Computed values

formula; symmetry; system; theory; remark; result; experimental value
Ni9Mo2Ti; Fmmm; -; DFT-r2SCAN; -; density of states within about 0.4 eV of the Fermi energy 0.651 states/eV per atom; -
Y2SnS; R-3m; on the lattice of Y2GeS; PET-OMAD-S (machine-learned potential); -; lowest optical phonon frequency at Γ (imaginary shown as negative) 155.7 1/cm; -
V2GeN; P6_3/mmc; on the lattice of Ti2GeN; PBEsol+DMFT; -; calculated energy band gap 0.00 eV; unstrained V2GeN (P63/mmc): band gap 0 eV (metallic, no gap)
BiRh4Mn4Sb3; P-43m; -; DFT-r2SCAN; -; volume 19.3 Å3/atom; -
VTiGe; I4/mmm; -; optB86b-vdW; -; density of states within about 0.2 eV of the Fermi energy 0.593 states/eV per atom; -
Sc4YLa3Sb4; I4mm; -; r²SCAN+SOC; -; density of states within about 0.4 eV of the Fermi energy 0.970 states/eV per atom; -
InScSb2Se2Te4; Pm; -; r²SCAN+D3(BJ); -; E_f -0.62 eV atom⁻¹; -
InZn2PdSr; Imm2; -; MACE-MPA-0 (machine-learned potential); without LO-TO splitting; highest optical phonon frequency at Γ 149 1/cm; -
Al8Sb5As3; R3; -; r²SCAN+D4; -; "mh* (harmonic average over directions) 0.124 m_0; ΔH_mix relative to AlAs (Pa-3) and AlSb (Pa-3) 30.94 meV/atom"; -
As4Se3Te3; Cm; -3% biaxial strain in the (100) plane; M08-SO; -; calculated direct band gap 2.533 eV; -
hcp copper; P6_3/mmc; -; DFT-PBEsol; doubtful: two programs disagree under PBEsol; "c11 247.1 GPa; isotropic Poisson ratio (VRH) 0.343; aggregate compressional wave velocity VP 5.096 km/s"; "Cu (Fm-3m): longitudinal speed of sound 4620 m/s, or 4.62 km/s (mode not stated in source); Cu (phase not stated): Poisson's ratio 0.339 (120 K)"
Ba2AsCl; R-3m; -; PET-OMAD-S (machine-learned potential); -; "c44 18.17 GPa; isotropic Poisson ratio (VRH) 0.253; aggregate compressional wave velocity VP 3.242 km/s; speed of sound (shear waves, polycrystal) 1.863 km/s; θD from the mean sound velocity 187.6 K"; -
TaNb2Mo5; I4/mmm; -; HSE12+SOC; -; calculated energy band gap 0.00 eV; -
Ca6Se3O2; C2/m; -; DFT-HSE06; -; calculated direct band gap 1.065 eV; -
AuScBa2O4; P4/mmm; on the lattice of Ba2ScAgO4; DFT (LDA); -; "lowest optical phonon frequency at Γ (imaginary shown as negative) 71.02 1/cm; mean electronic dielectric constant ε∞ 5.018; polarization-averaged long-wavelength refractive index 2.240; optical anisotropy Δn (ne − no) 0.155"; -
CuV2O6; P-1; +1% uniaxial strain along [001]; DFT-PBEsol; -; lowest optical phonon frequency at Γ (imaginary shown as negative) 97.96 1/cm; -
SnAlNaS4; I-4; -; HISS; -; CBM effective mass 0.43 m_0; -
Li12Bi3Sb; Pm-3m; -; DFT-PBEsol; -; "density 4.792 g/cc; nearest-neighbor distance averaged over all atoms 2.848 Å; unit-cell parameter a 6.606 Å; average distance from Sb to its 8 nearest neighbors 2.834 Å; average distance from Bi to its 8 nearest neighbors 2.869 Å"; -
AlAgCu4; F-43m; -; DFT-HSE06; without LO-TO splitting; highest optical phonon frequency at Γ 329 1/cm; -
Cu6PtIr; P4/mmm; -; DFT-HSE06; -; density of states within about 0.2 eV of the Fermi energy 0.443 states/eV per atom; -
Al2Ir3Sc; P4/mmm; -; DFT-r2SCAN; -; calculated energy band gap 0.00 eV; -
PbZnAs2; I-42d; -; PET-OMat-S (machine-learned potential); -; bulk modulus 46 GPa; -
PtTeO3; P2_1/m; -; mBJ; -; CBM effective mass 0.80 m_0; -
SnZn2Ti3; P4/mmm; -; r²SCAN+SOC; -; volume 16.5 Å3/atom; -